Simulation summary

| Crystal | Space group | Case | Functional | Remark | Highest zone-center phonon [cm⁻¹] | experiment |
|---|---|---|---|---|---|---|
| CoCuIrNb | No. 216 | - | DFT-r2SCAN | without LO-TO splitting | 221 | - |
| ZnB2O4 | I4/m | - | MACE-MPA-0 (machine-learned potential) | without LO-TO splitting | 1052 | - |
| Co4Fe3Ge | No. 123 | - | PET-OMat-S (machine-learned potential) | without LO-TO splitting | 284 | - |
| Cs2I6Po | No. 225 | - | r2SCAN+D3(BJ)-ATM | without LO-TO splitting | 140 | - |
| CuPtSrZn | No. 160 | - | DFT-PBEsol | without LO-TO splitting | 228 | - |
| Ba2MgUO6 | Fm-3m | +2% biaxial strain in the (111) plane | DFT-r2SCAN | without LO-TO splitting | 731 | unstrained Ba2MgUO6 (Fm-3m): highest zone-centre phonon 753 cm⁻¹ (powder, Raman) |
| FeGa2Nb2 | No. 127 | - | PET-OMat-S (machine-learned potential) | without LO-TO splitting | 306 | - |
| Co3Pt5 | Pmm2 | - | SevenNet-0 (machine-learned potential) | without LO-TO splitting | 232 | - |
| Fe3Co3Pt4 | P3m1 | - | MACE-MPA-0 (machine-learned potential) | without LO-TO splitting | 239 | - |
| Ta2W2Cu | I4/mmm | - | DFT-HSE06 | without LO-TO splitting | 199 | - |
| CCdSc2Sn | No. 123 | - | MACE-MPA-0 (machine-learned potential) | without LO-TO splitting | 495 | - |
| Ge2O6Sn | No. 162 | - | DFT-PBEsol | without LO-TO splitting | 718 | - |
| Cd4HgZnS6 | P3m1 | - | Stillinger-Weber (force field) | without LO-TO splitting | 441 | - |
| MnNi6Zr | No. 123 | - | DFT-PBEsol | without LO-TO splitting | 276 | - |
| Cu2GeS2Te2Zn | No. 5 | - | SevenNet-l3i5 (machine-learned potential) | without LO-TO splitting | 284 | - |
| Ba2MoO5 | No. 107 | - | MACE-MPA-0+D3(BJ) (machine-learned potential) | without LO-TO splitting | 855 | - |
| FeNi6Sn | No. 123 | - | MACE-MPA-0 (machine-learned potential) | without LO-TO splitting | 259 | - |
| Si2HCl5 | P21/c | at 1.5 GPa | rVV10 | without LO-TO splitting | 2234 | - |
| ScTa2Ga4 | I4/mmm | - | HSEsol | without LO-TO splitting | 286 | - |
| GeNiSiZr2 | No. 12 | - | SevenNet-l3i5 (machine-learned potential) | without LO-TO splitting | 387 | - |
| Mg2ZnAl | P4mm | - | SOGGA | without LO-TO splitting | 262 | - |
| Cd2GePbP4 | I-4 | - | SevenNet-0 (machine-learned potential) | without LO-TO splitting | 294 | - |
| Al4Ga2N3P3 | No. 8 | - | PET-OMAD-S (machine-learned potential) | without LO-TO splitting | 690 | - |
| B5N3As2 | Cm | - | MACE-MPA-0 (machine-learned potential) | doubtful: it relaxed to a cell whose proportions differ from the given one's by over 8%; without LO-TO splitting | 916 | - |